Computed values

Compound; Symmetry; System; Functional; Computed Eg [eV]; observed
NaCdIrH6; F-43m, #216; 5 GPa; HISS+SOC; 5.1; -
LiHgBr3; C2/m, #12; (001) biaxial strain, ε = -1%; HSE06+D3(BJ); 3.0; -
Y3LuCo4C4; I-42m, #121; -; BEEF-vdW; 0.0; -
Ca2NiP; Amm2, #38; -; HSE06; 0.0; -
CaAg2Se2; I4/mmm, #139; -; HSE06; 1.0; -
Ba2LuAuO6; Fm-3m, #225; -; AM05; 1.4; -
RbLaS2; R3m, #160; in the unit cell of CsLaS2; TASK; 4.1; RbLaS2 (R-3m): band gap = 3.84 eV (doped, band edge in photoluminescence excitation)
IrNiSb; P4/nmm; -; HSE06; 0.0; -